Simulation summary

Q: What does optB88-vdW give for orthorhombic VWO5 (Amm2, no. 38) (constrained to the RuWO5 lattice)?
A: The net magnetic moment μ is 0.13 Bohr magnetons per atom.

Q: What does r2SCAN give for Ba2SrMg2Bi4 (C2/m)?
A: The mean distance between the Bi site and its first-shell neighbors is 2.989 Å.

Task: estimate the PBEsol result for tetragonal ordered Mg0.75Zn0.25O (P4/mmm, no. 123).
Answer: energy per atom referenced to the Pm-3m structure 2.48 meV atom⁻¹

Q: What does LDA give for tetragonal Ca3Ag2Al (P4/mmm, no. 123)?
A: The cell volume per atom is 23.2 Å³ per atom.

Task: estimate the r2SCAN+rVV10 result for rhombohedral Cu3VS3Se (R3m, no. 160) (remark: doubtful: it includes the strain energy of another functional's geometry).
Answer: formation enthalpy -0.70 eV per atom

Q: What does r2SCAN give for CrB-type ScSi (Cmcm) (at 2.5 GPa)?
A: The density of electronic states g(E) within roughly 0.2 eV on either side of the Fermi level is 0.475 states/eV per atom and the average band velocity magnitude at EF is 4.678 10⁵ m/s.

Q: What does MACE-MPA-0 (machine-learned potential) give for cubic In4As3Bi (P-43m, no. 215)?
A: The cell volume per atom is 32.3 Å³ per atom.

Task: estimate the GFN1-xTB (tight binding) result for InAs (P42/mnm).
Answer: cell volume per atom 29.9 Å³ per atom
Experimentally, InAs (F-43m) has a volume of 27.79 Å³/atom (diffraction).